First-principles data

Sc4InY2P7 (space group R-3m), under 4.5 GPa pressure
functional: r2SCAN
average DOS within approximately ±0.4 eV of the Fermi level: 0.129 states/eV per atom

CS2 (carbon disulfide) (space group P42/mnm)
functional: vdW-DF3-opt2
mean atomic volume: 25 Å3/atom

Co4AgPd (space group P4/mmm)
functional: EAM (force field)
mean atomic volume: 13 Å3/atom

Li2SrAsP (space group I4mm)
functional: PET-MAD-S 1.6 (machine-learned potential)
GH: 43.25 GPa
polycrystalline Young's modulus (Hill): 98.77 GPa
second-order elastic constant C11: 118.2 GPa
second-order elastic constant C12: 13.67 GPa
second-order elastic constant C13: 14.86 GPa
second-order elastic constant C33: 92.73 GPa

Hf2GaN (space group R3m)
functional: HSE06
calculated VBM–CBM gap: 0.0 eV

cinnabar (HgS) (space group P3221)
functional: HSE06+D3
lattice constant c: 9.620 Å
ρ_calc: 7.595 g/cm³
average nearest-neighbor distance: 2.366 Å
shortest S–neighbor distance in the first coordination shell: 2.366 Å
maximum distance from S to its first-shell neighbors: 2.366 Å
experiment: a = 4.15, c = 9.51 Å (cinnabar), density = 8.1 g/cm³ (trigonal, red, 293 K)

PbAg2SnS4 (space group I222), started as I222 (form 1)
functional: r2SCAN
calculated minimum direct energy gap: 0.915 eV

Sc3S4 (space group C2/m)
functional: PBEsol
mean atomic volume: 19 Å3/atom

hcp Nb (space group P63/mmc)
functional: LDA (VWN)
average DOS within approximately ±0.2 eV of the Fermi level: 1.411 states/eV per atom
avg. Fermi velocity vF: 4.745 10⁵ m/s

Cs3RbO2 (space group P-4m2)
functional: SevenNet-l3i5 (machine-learned potential)
lowest Γ-point phonon frequency excluding acoustic modes (imaginary reported as negative): -38.30 1/cm

Cd2MnPN4 (space group Fmm2)
functional: r²SCAN-L
remark: doubtful: it includes the strain energy of another functional's geometry
heat of formation: -0.2 eV per atom

AgCuIn2S4 (space group I-42m), +2.25% shear strain between [001] and [110]
functional: HSE06
calculated VBM–CBM gap: 1.2 eV

YHfGe (space group I4/mmm)
functional: PET-MAD-S 1.6 (machine-learned potential)
remark: without LO-TO splitting
maximum zone-center phonon frequency (no LO-TO splitting): 174 1/cm

Cd2Hg2SSe3 (space group R3m)
functional: r2SCAN
mean atomic volume: 28 Å3/atom

Mg3Cd2Zn3O8 (space group Cm)
functional: SevenNet-0 (machine-learned potential)
GH: 31.72 GPa
polycrystalline Young's modulus (Hill): 86.89 GPa
ν_VRH: 0.369
longitudinal sound velocity vl (polycrystalline): 5.647 km/s
speed of sound (shear waves, polycrystal): 2.569 km/s
elastic Debye temperature θD: 362.8 K

HfTa4N4 (space group I4/m)
functional: PET-OMat-S (machine-learned potential)
remark: without LO-TO splitting
maximum zone-center phonon frequency (no LO-TO splitting): 592 1/cm

Rb4CsI5 (space group Immm)
functional: r2SCAN
mean atomic volume: 52 Å3/atom

LuPt2Al2 (space group P4/nmm)
functional: r2SCAN
mean atomic volume: 18 Å3/atom

CTe2 (space group Cmce), at 3 GPa
functional: r²SCAN+D3(BJ)
average DOS within approximately ±0.2 eV of the Fermi level: 0.095 states/eV per atom

K2MgGeS4 (space group I-42m)
functional: r2SCAN
heat of formation: -1.3 eV per atom

C8H6BrN3O2 (space group P-1), +2.4% isotropic strain within the (001) plane
functional: rVV10
directionally averaged hole effective mass (harmonic mean): 2.136 m0
total energy per atom referenced to zero strain: 1.057 meV per atom
average in-plane stress (tensile positive): 0.569 GPa

Cs4RbCuSb2 (space group R-3m)
functional: GLLB-SC
electron effective mass m*: 0.26 m0

KTlO (space group C2/m), -3.6% strain applied along the [010] axis
functional: PBEsol
directionally averaged hole effective mass (harmonic mean): 1.417 m0
total energy per atom referenced to zero strain: 5.333 meV per atom
longitudinal stress in uniaxial tension (+) or compression (−): -2.003 GPa

orthorhombic mercuric oxide
functional: PET-OMAD-S+D3(BJ) (machine-learned potential)
mean atomic volume: 15 Å3/atom
experiment: volume = 16.07 Å³/atom (diffraction)